| Crystal | Symmetry | Theory | Volume per atom [Å3/atom] | experiment |
|---|---|---|---|---|
| HfTi2TaNbC4N | Cm | r2SCAN meta-GGA | 10.9 | - |
| HfGeTe | P4/nmm | r2SCAN meta-GGA | 23.7 | volume 21.22 Å³/atom (diffraction) |
| MgZn2Be2Te5 | C2 | r2SCAN+rVV10 | 26.6 | - |
| vanadium pentoxide | Pnma | HSE06+D3 | 12.0 | V2O5 (Pmmn): volume 12.80 Å³/atom (292 K, diffraction) |
| Y3Nb2CTe3 | P4/mmm | r2SCAN+rVV10 | 23.0 | - |
| intermetallic Ni7In4Sn3 | P6/m | r2SCAN meta-GGA | 17.0 | - |
| alpha-molybdenum trioxide | - | r2SCAN+rVV10 | 12.4 | volume 12.69 Å³/atom (diffraction) |
| TiVO4 | P42/m | r2SCAN meta-GGA | 12.4 | - |